DFT results

Crystal  Space group  Case  Functional  Remark  Volume [Å^3/atom]  measured
rhombohedral SnZn₄O₅  R3m  -  MACE-MPA-0 (machine-learned potential)  -  13.5  -
NbAl2  Fm-3m  -  DFT (r2SCAN)  -  20.1  -
orthorhombic TaVO₅  Pmn2₁  biaxially strained by -0.8% in the (010) plane  WC  -  12.8  unstrained TaVO5 (Pnma): volume 16.19 Å³/atom (diffraction)
rhombohedral copper indium oxide  R3m  -0.75% strain applied along the [112̄0] axis  DFT (PBE)  -  14.3  unstrained CuInO2 (R-3m): volume 13.60 Å³/atom (diffraction)
zinc-blende SnC  F-43m  at 4 GPa  PET-OMat-S (machine-learned potential)  -  15.9  -
orthorhombic perovskite barium titanate  -  -1.5% strain applied along the [001] axis  rigid-ion Morse (force field)  doubtful  12.7  unstrained BaTiO3 (Amm2): volume 12.85 Å³/atom (diffraction)
trigonal IrCoNiSi₆  P3m1  -  DFT (PBEsol)  -  13.6  -
hexagonal Zn₅C₂Te  P6̄2m  biaxially strained by -1% in the (0001) plane  BLYP+D3  -  16.6  -
diamond-cubic germanium  Fd3̄m  -  DFT (PBEsol)  -  22.8  volume 22.63 Å³/atom (298 K, diffraction)
tetragonal Hg₃S₂Te  I4̄m2  -  WC  -  28.6  -
cubic Hg₂AuBi  F4̄3m  -  DFT (PBE)  -  24.6  -
tetragonal ScTiN₂  P4/mmm  pressurized to 15 GPa  DFT (PBEsol)  -  9.6  -
AlB3N4  P-6m2  -  PBE+D3(BJ)  -  10.7  -
trigonal In₅AlAs₆  P3m1  -  PET-OMat-S (machine-learned potential)  -  28.6  -
tetragonal Cd₂MgTe₃  I4̄m2  -  DFT (PBEsol)  -  33.9  -
trigonal Hf₃TaSe₇Te  P3m1  -3% strain applied along the [0001] axis  rVV10  -  25.1  -
C54 titanium disilicide  -  biaxially strained by -1.2% in the (001) plane  PET-OMAD-S (machine-learned potential)  -  13.5  unstrained TiSi2 (Fddd): volume 14.14 Å³/atom (diffraction)
B1 rubidium chloride  -  -  DFT (r2SCAN)  -  36.1  volume 35.63 Å³/atom (diffraction)
orthorhombic V₂PBr  Amm2  -  DFT (PBE)  -  18.1  -
TiVSi4  Amm2  -  PET-OMat-S (machine-learned potential)  -  13.7  -
rhombohedral Ti₂RuNiSi₂  R3̄m  -  DFT (PBEsol)  -  15.2  -
orthorhombic Bi₂PbSnO₆  Pmm2  -  SCAN  -  16.7  -
trigonal Cd₂ZnCl₆  P3̄m1  -  PBE+D3(BJ)  -  23.8  -
monoclinic HfSnSi₂O₈  P2  -  SevenNet-l3i5 (machine-learned potential)  -  11.3  -